* V2InC (P6_3/mmc, No. 194): BEEF-vdW density of states within about 0.4 eV of the Fermi level 0.734 states/eV per atom
* Nb2Fe3Pt3 (Pmmm, No. 47): v2-sregTM density of states within about 0.4 eV of the Fermi level 0.567 states/eV per atom, spin polarisation near the Fermi level -52.89 %, largest spin moment on one atom 2.411 μB
* L12 TiZn3 (Pm-3m): r²SCAN+rVV10 density of states within about 0.4 eV of the Fermi level 0.691 states/eV per atom
* TaSe2 (R-3m, No. 166): rVV10 density of states within about 0.4 eV of the Fermi level 0.510 states/eV per atom
* CrCu2In (Fm-3m, No. 225): WC density of states within about 0.4 eV of the Fermi level 0.542 states/eV per atom, spin polarisation near the Fermi level 19.60 %, largest spin moment on one atom 2.973 μB, magnetocrystalline anisotropy (positive for an easy axis) 0.000 meV/atom, magnetocrystalline anisotropy per volume (positive for an easy axis) 0.000 MJ/m³, orbital moment of the most magnetic element -0.034 μB
* Sr2Ni2Cu2SiGe (P3m1), 2 + 2 superlattice: TASK (remark: doubtful: differences from other cells or methods may come from unequal k-meshes, smearings or other settings) density of states within about 0.4 eV of the Fermi level 0.401 states/eV per atom
* LuScMn2Ru2Ge4 (C222, No. 21): optPBE-vdW density of states within about 0.4 eV of the Fermi level 0.501 states/eV per atom, spin polarisation near the Fermi level 0.12 %, largest spin moment on one atom 2.759 μB
* ordered Mo0.5W0.5Fe3 (Amm2, No. 38), (1+1) SL: DFT-r2SCAN (remark: doubtful) density of states within about 0.4 eV of the Fermi level 0.704 states/eV per atom, spin polarisation near the Fermi level 26.83 %, largest spin moment on one atom 2.753 μB
* TiTaBi (P4/nmm, No. 129): rev-vdW-DF2 (remark: doubtful: the average over energy may be far from the value at the Fermi level itself, and can even change the other way) density of states within about 0.4 eV of the Fermi level 0.734 states/eV per atom
* ordered Ba0.5Ca0.5Si2 (P6/mmm, No. 191), (1+1) SL: optPBE-vdW density of states within about 0.4 eV of the Fermi level 0.521 states/eV per atom
* Y3ZrRh4 (P4/mmm, No. 123): MS2 density of states within about 0.4 eV of the Fermi level 0.559 states/eV per atom
* hcp Ni (P6_3/mmc, No. 194): DFT-PBEsol density of states within about 0.4 eV of the Fermi level 1.650 states/eV per atom, spin polarisation near the Fermi level -70.58 %, largest spin moment on one atom 0.644 μB [lab value: Ni (Fm-3m): ordered moment 0.62 μB (for Ni, neutron scattering)]